Calculated properties

DFT (PBEsol) run on La2AlTe in Cmcm, no. 63, using the La2InTe cell parameters finished: density of electronic states g(E) within roughly 0.2 eV on either side of the Fermi level = 0.845 states/eV per atom
DFT-LDA run on In2CoSn in P6_3/mmc, no. 194 finished: density of electronic states g(E) within roughly 0.2 eV on either side of the Fermi level = 0.648 states/eV per atom, spin polarization near E_F = -9.96 %, maximum site-projected spin moment = 0.810 μB
r2SCAN+D3(BJ) run on WVS2Se2 in P3m1 finished: density of electronic states g(E) within roughly 0.2 eV on either side of the Fermi level = 0.149 states/eV per atom, spin polarization near E_F = -64.27 %, maximum site-projected spin moment = 0.980 μB
optB88-vdW run on ZrVWSi6 in Fmm2, no. 42 finished: density of electronic states g(E) within roughly 0.2 eV on either side of the Fermi level = 0.261 states/eV per atom
r2SCAN+SOC run on CaNiSn3 in I4mm, no. 107 finished: density of electronic states g(E) within roughly 0.2 eV on either side of the Fermi level = 0.301 states/eV per atom
SCAN run on TiNbAl in P6_3/mmc, no. 194 finished: density of electronic states g(E) within roughly 0.2 eV on either side of the Fermi level = 0.426 states/eV per atom
HISS run on MgZr3N in Pmmm, no. 47 finished: density of electronic states g(E) within roughly 0.2 eV on either side of the Fermi level = 0.321 states/eV per atom
BEEF-vdW run on AuGeTe4 in C2/m finished: density of electronic states g(E) within roughly 0.2 eV on either side of the Fermi level = 0.536 states/eV per atom
DFT (r2SCAN) run on ZrCoZn in Cmcm, no. 63 finished: density of electronic states g(E) within roughly 0.2 eV on either side of the Fermi level = 0.543 states/eV per atom
r2SCAN+SOC run on TaAgInSn in Pmmm finished: density of electronic states g(E) within roughly 0.2 eV on either side of the Fermi level = 0.654 states/eV per atom, average band velocity magnitude at E_F = 4.073 10⁵ m/s
r2SCAN-L run on ZrNi6Al in P4/mmm, no. 123, under biaxial strain of +1.5% in the (110) plane finished: density of electronic states g(E) within roughly 0.2 eV on either side of the Fermi level = 0.760 states/eV per atom
DFT (PBEsol) run on L10 NiFe in P4/mmm, no. 123, shear strain of +2.4% between the [001] and [100] directions finished: density of electronic states g(E) within roughly 0.2 eV on either side of the Fermi level = 0.634 states/eV per atom, average band velocity magnitude at E_F = 4.493 10⁵ m/s, spin polarization near E_F = -33.37 %, maximum site-projected spin moment = 2.609 μB, energy relative to the unstrained structure = 2.891 meV atom⁻¹, shear stress component = 3.445 GPa; vs experiment: unstrained NiFe (alloy, Fm-3m): ordered moment = 2.6 μB (for Fe, neutron diffuse scattering)